Simulation summary

According to PBE, the (010) face of orthorhombic platinum silicide in Pnma, #62 (5.5 Å thin film) has a work function of 4.79 eV. Measurements on PtSi (Pnma) find a work function of 4.97 eV.
At the PBE+D3(BJ) level, PtTe in R$\bar{3}$m, #166 shows a lattice constant a of 3.969 Å and a lattice constant c of 19.66 Å. Measurements on PtTe (R-3m) find a = 3.953, c = 19.794 Å (single crystal, 200 K, single-crystal X-ray diffraction).
According to RPBE, the (100) surface of β-Ga2O3 in C2/m (17.9 Å film) has an ionization potential of 6.85 eV.
At the PBE level, the (110) face of silicon diselenide (SiSe$_{2}$) in I$\bar{4}$2d, #122 (6.0 Å thin film) shows an electron affinity of 4.29 eV.
At the r2SCAN level, CdP2 in Pna21 shows a volume of 23.3 Å³ per atom. In experiments on CdP2 (Pna21), the volume is 23.07 Å³/atom (diffraction).
At the PBE+D3(BJ) level, NaLiNb2Br12 in Pc shows a calculated smallest direct gap of 1.455 eV.
At the PET-OMat-S (machine-learned potential) level, ordered InP$_{0.8}$As$_{0.2}$ in R3m, #160 shows a shear modulus (Hill average) of 29.87 GPa, a Young's modulus (Hill average) of 76.04 GPa, an elastic constant C11 of 102.0 GPa, an elastic constant C12 of 36.03 GPa, an elastic constant C13 of 29.22 GPa and an elastic constant C33 of 109.3 GPa.
At the LDA level, AlB$_{3}$P$_{2}$As$_{2}$ in R3m, #160 shows a volume of 14.4 Å³ per atom.
According to PBE, a substitutional C impurity at the N site in boron nitride (BN) in I$\bar{4}$m2, #119 (-2% biaxial strain in the (001) plane, 1/16 doping) (remark: doubtful) has a net spin moment of the cell of 0.151 μB and a largest spin moment on one atom of 0.023 μB.
According to PBEsol, HfZrN2 in P4/mmm (under -0.8% of biaxial strain in the (001) plane) has a lattice constant a of 3.173 Å and a lattice constant c of 4.535 Å.
At the PBE level, the (110) surface of InN in F-43m (7.1 Å film) (remark: doubtful: it includes the strain energy of another functional's geometry) shows a surface energy of 1.30 J/m².
At the PBEsol level, the (10$\bar{1}$0) face of NbSiC$_{2}$ in P6$_{3}$mc, #186 (13.8 Å thin film) (remark: doubtful: it includes the strain energy of another functional's geometry) shows a surface energy of 1.67 J/m².
According to PBE, the (11-20) surface of TaSiC2 in P3m1 (8.0 Å film) has a density of states within about 0.2 eV of the Fermi level of 0.245 states/eV per atom.
According to LDA, a substitutional In impurity at the Sc site in Sc$_{2}$AgGeN$_{4}$ in P$\bar{6}$m2, #187 (1 out of 8) (remark: doubtful) has a density of states within about 0.4 eV of the Fermi level of 0.223 states/eV per atom.
According to r2SCAN, a neutral missing H atom (site 1 of 2) in lithium hydrosulfide (LiHS) in Pmc2$_{1}$, #26 (24-site supercell) has a mean outward shift of the defect site's first shell of neighbours of 0.085 Å and a largest shift of a host atom of 0.090 Å.
According to rev-vdW-DF2, ordered In$_{0.5}$Al$_{0.5}$Se$_{0.5}$Te$_{0.5}$ in P3m1, #156 has a volume of 30.5 Å³ per atom.
According to HSE06@PBE, the (10$\bar{1}$0) face of wurtzite gallium nitride (11.2 Å thin film) has a calculated smallest direct gap of 2.646 eV. Experiment gives bulk GaN (P63mc) a band gap of 3.4 eV (bulk).
At the LDA level, the (110) face of CoNiSnSi in P4mm, #99 (9.1 Å thin film) shows a density of states within about 0.2 eV of the Fermi level of 0.688 states/eV per atom.
According to PBEsol, a neutral Au-on-Cr antisite in CrAu7 in Fm-3m (32-atom cell) has a mean outward shift of the defect site's first shell of neighbours of 0.032 Å and a largest shift of a host atom of 0.032 Å.
At the LAK level, InGaAl2O6 in Cm (remark: doubtful: it includes the strain energy of another functional's geometry) shows an energy of mixing from GaAlO3 and InAlO3 in the Cm structure of -38.42 meV/atom.
At the PBEsol level, the (11-20) surface of MgCdZnO3 in P3m1 (9.3 Å film) shows a surface energy of 1.52 J/m².
At the PBEsol level, Li$_{2}$ScInO$_{4}$ in I$\bar{4}$m2, #119 shows an elastic Debye temperature of 551.0 K.
According to AM05, the (11$\bar{2}$0) face of CdHg$_{2}$S$_{3}$ in P3m1, #156 (8.5 Å thin film) has a calculated smallest direct gap of 0.950 eV.
According to r2SCAN, the (100) surface of ZrTiCoSi2 in I-4m2 (5.7 Å film) has a density of states within about 0.2 eV of the Fermi level of 0.470 states/eV per atom, a spin polarisation near the Fermi level of 6.95 % and a largest spin moment on one atom of 1.308 μB.
At the HSE06@PBE level, the (110) face of CsCl-type thallium iodide (11.9 Å thin film) shows a calculated band gap of 2.44 eV. Experiment gives bulk TlI (Cmcm) a band gap of 2.8 eV.
According to LDA, TiTaSi$_{2}$ in P$\bar{6}$m2, #187 has a density of states within about 0.4 eV of the Fermi level of 0.478 states/eV per atom.
According to PBE, Sb substituting for Si (site 3 of 5) in Ge3Si5 in P3m1 (1 in 20) (remark: doubtful: it includes the strain energy of another functional's geometry) has a substitution energy of 0.91 eV.
According to HSE06@PBE, a two-dimensional structure of HfSSe in P2$_{1}$/m, #11 (2-layer-thick film) has an electron affinity of 4.68 eV.
At the PBE level, a substitutional Cu impurity at the Zn site in Mg$_{2}$ZnO$_{3}$ in P$\bar{6}$m2, #187 (1 out of 6) shows a net spin moment of the cell of 1 μB and a largest spin moment on one atom of 0.563 μB.
According to RPBE, the (010) face of ordered Hf$_{0.5}$Ti$_{0.5}$O$_{2}$ in P2$_{1}$2$_{1}$2, #18 (5.1 Å thin film) (remark: doubtful: it includes the strain energy of another functional's geometry) has a surface energy of 0.91 J/m².
At the PBEsol level, CoCuAl in F-43m shows a lowest optical phonon at the zone centre (negative if imaginary) of 215.5 cm⁻¹.
At the WC level, the (11-20) surface of wurtzite AlP in P63mc (3.9 Å film) (remark: doubtful: it includes the strain energy of another functional's geometry) shows a surface energy of 0.81 J/m².